Calculated properties

At the PBEsol level, trigonal Pt2HfO6 (#162) shows a static dielectric constant of 17.1.
According to r2SCAN, hexagonal VN (#189) (remark: without LO-TO splitting) has a highest zone-center phonon of 737 cm⁻¹.
At the r2SCAN+D3(BJ)-ATM+SOC level, trigonal In2Sc3YN6 (#156) shows an electron effective mass of 0.40 electron masses.
According to LDA, CsGaSe2 (C2/c) (remark: doubtful) has an electron effective mass of 0.54 electron masses.
At the r2SCAN level, trigonal LaLi3Sb2 (#164) shows a volume of 23.2 Å³ per atom.
At the PET-MAD-S 1.6 (machine-learned potential) level, Ba4Cd2BiAsSb2 (Pm) (remark: without LO-TO splitting) shows a highest zone-center phonon of 162 cm⁻¹.
According to r2SCAN, Pb2GeSi7 (Imm2) has a formation energy of 0.23 eV per atom.
According to HSE06, In4LaY (F-43m) has a computed band gap of 0.00 eV.
According to r2SCAN, trigonal AgYSeS (#156) ((0001)-plane biaxial strain: -1%) (remark: without LO-TO splitting) has a highest zone-center phonon of 331 cm⁻¹.
According to HSE06, monoclinic CdZn2Mg2S2Te3 (#8) (remark: doubtful: it includes the strain energy of another functional's geometry) has an energy of mixing from Mg2Cd3S2Te3 and Mg2Zn3S2Te3 in the Imm2 structure of -0.668 meV/atom.
According to r2SCAN, BaHfAs2O8 (C2/m) (at 4 GPa) (remark: without LO-TO splitting) has a highest zone-center phonon of 960 cm⁻¹.
At the LDA level, monoclinic BiCdSbF8 (#8) (remark: doubtful: it relaxed to a cell whose proportions differ from the given one's by over 8%) shows a volume of 13.6 Å³ per atom.
According to PET-OMAD-S (machine-learned potential), rhombohedral Au (#166) has a volume of 16.9 Å³ per atom. Experiment gives Au (Fm-3m) a volume of 16.96 Å³/atom (diffraction).
According to SevenNet-0+D3(BJ) (machine-learned potential), orthorhombic Al2KF7 (#65) (remark: doubtful: the cell is unstable against strain in DFT) has a bulk modulus of 104 GPa.
According to HSE06, tetragonal K2RbFrOI2 (#107) has a volume of 40.5 Å³ per atom.
According to vdW-DF-C09, tetragonal Cu2Mo (#139) has an elastic Debye temperature of 396.7 K.
According to rVV10, monoclinic ordered ZrSe0.75S1.25 (#8) has a volume of 24.3 Å³ per atom.
At the HSE06 level, trigonal Zn3Cd2MgTe6 (#156) (remark: without LO-TO splitting) shows a highest zone-center phonon of 278 cm⁻¹.
At the HSE06 level, tetragonal Ga3RhLa (#107) (in the unit cell of LaRhSi3) shows a lowest optical phonon at the zone centre (negative if imaginary) of 66.07 cm⁻¹.
According to HSE12s, tetragonal VMoC (#122) (in the unit cell of TiVC) has a density of states within about 0.4 eV of the Fermi level of 0.525 states/eV per atom.
At the PBEsol level, tetragonal Sc2SrS4 (#97) (remark: doubtful: the cell is unstable against strain in DFT) shows an elastic constant C11 of 57.06 GPa, an elastic constant C12 of 8.58 GPa, an elastic constant C13 of 13.62 GPa, an elastic constant C33 of 124.7 GPa and an elastic constant C44 of -6.96 GPa.
At the HSE06 level, rhombohedral La2Si2Te (#166) shows a computed band gap of 0.00 eV.
According to HSE06, K2TlCl3 (Immm) has a computed band gap of 4.91 eV.
At the rSCAN level, tetragonal Ti2Hf2O (#123) (under uniaxial strain of +1% in the [110] direction) shows a density of states within about 0.2 eV of the Fermi level of 0.703 states/eV per atom, an energy relative to the unstrained cell of 0.770 meV/atom and a uniaxial stress, positive in tension of 2.234 GPa.